Simulation summary

Q: What does DFT (PBE) give for N2TiW (space group No. 44)?
A: The volume is 9.9 Å³/atom.

Q: What does PET-MAD-S 1.6 (machine-learned potential) give for HfTa2C3 (space group P-3m1)?
A: The volume is 11.5 Å³/atom.

Task: estimate the MACE-MPA-0 (machine-learned potential) result for AuLi2Mg3 (space group No. 164).
Answer: volume 18.2 Å³/atom

Q: What does DFT (PBE) give for Fe7Co5Pt2 (space group Cmmm)?
A: The volume is 12.4 Å³/atom.

Task: estimate the DFT-LDA result for SSe3SnZr (space group No. 8).
Answer: volume 23.9 Å³/atom

In the lab, CdS (F-43m) shows a volume of 24.81 Å³/atom (diffraction).
Task: estimate the PET-OMat-S (machine-learned potential) result for cubic cadmium(II) sulfide (space group No. 216).
Answer: volume 26.1 Å³/atom

Task: estimate the DFT-LDA result for Mg3Se6Te2Zn5 (space group No. 1).
Answer: volume 24.5 Å³/atom

Q: What does DFT (PBE) give for ordered Ga0.4Al0.6Sb (space group No. 8)?
A: The volume is 30.2 Å³/atom.

Q: What does DFT (PBEsol) give for Ca2I3Br (space group C2/m)?
A: The volume is 38.0 Å³/atom.

When ScN (Fm-3m) is measured, the volume is 10.94 Å³/atom (diffraction).
Q: What does MACE-MPA-0 (machine-learned potential) give for rock-salt scandium mononitride?
A: The volume is 11.5 Å³/atom.

Experiment gives As2Se3 (C2/m) a volume of 23.13 Å³/atom (diffraction).
Task: estimate the SevenNet-l3i5+D3(BJ) (machine-learned potential) result for As2Se3 (space group C2/m).
Answer: volume 23.1 Å³/atom

Task: estimate the DFT (PBEsol) result for ZrRuN2 (space group R-3m).
Answer: volume 10.3 Å³/atom

Q: What does DFT (PBE) give for CO4Si (space group No. 9)?
A: The volume is 11.0 Å³/atom.

Q: What does GFN1-xTB (tight binding) give for Ge6PbSi (space group No. 38)?
A: The volume is 26.0 Å³/atom.

Task: estimate the MACE-MPA-0 (machine-learned potential) result for GeMgO6SiZn (space group No. 146).
Answer: volume 9.7 Å³/atom

In experiments on SiO2 (P3221), the volume is 12.56 Å³/atom (298 K, diffraction).
Q: What does rigid-ion Morse (force field) give for quartz (silicon dioxide) (space group No. 154)?
A: The volume is 12.7 Å³/atom.

Task: estimate the CHGNet 0.3.0 (machine-learned potential) result for Rb2OsBr6 (space group Fm-3m).
Answer: volume 34.4 Å³/atom

Q: What does PET-OMAD-S (machine-learned potential) give for AlInN3Y (space group No. 156)?
A: The volume is 11.7 Å³/atom.

Q: What does DFT (PBEsol) give for LuO3Sc (space group No. 12)?
A: The volume is 12.0 Å³/atom.

In the lab, V2O5 (Pmmn) shows a volume of 12.65 Å³/atom (diffraction).
Task: estimate the SevenNet-0+D3(BJ) (machine-learned potential) result for alpha-vanadia (space group No. 59).
Answer: volume 13.2 Å³/atom

Task: estimate the DFT (PBEsol) result for CaBi2O6 (space group Pmn21).
Answer: volume 14.4 Å³/atom

Q: What does SevenNet-0 (machine-learned potential) give for CN5Ti6 (space group No. 12)?
A: The volume is 9.7 Å³/atom.

Q: What does PET-MAD-S 1.6 (machine-learned potential) give for AgIn (space group P3m1)?
A: The volume is 21.2 Å³/atom.

Measurements on BP (F-43m) find a volume of 11.77 Å³/atom (diffraction).
Q: What does SevenNet-l3i5 (machine-learned potential) give for boron monophosphide (space group No. 166)?
A: The volume is 11.7 Å³/atom.

Task: estimate the DFT (PBEsol) result for HfNi4Si4Zr (space group No. 65).
Answer: volume 13.3 Å³/atom

Q: What does EAM (force field) give for PdPt (space group No. 129)?
A: The volume is 14.8 Å³/atom.

Q: What does SevenNet-l3i5 (machine-learned potential) give for BiNaSe2 (space group No. 141)?
A: The volume is 27.2 Å³/atom.

Task: estimate the rev-vdW-DF2 result for GePb2S4Sn (space group No. 6).
Answer: volume 24.3 Å³/atom

Task: estimate the DFT-LDA result for Cd3S2Se (space group No. 44).
Answer: volume 25.4 Å³/atom

Q: What does DFT (r2SCAN) give for NbTa3Se8 (space group C2/m)?
A: The volume is 22.4 Å³/atom.

Q: What does PET-OMat-S (machine-learned potential) give for CoFe2Mn (space group No. 99)?
A: The volume is 11.4 Å³/atom.

When GaN (P63mc) is measured, the volume is 11.52 Å³/atom (diffraction).
Task: estimate the DFT (PBEsol) result for NaCl-type gallium(III) nitride.
Answer: volume 9.4 Å³/atom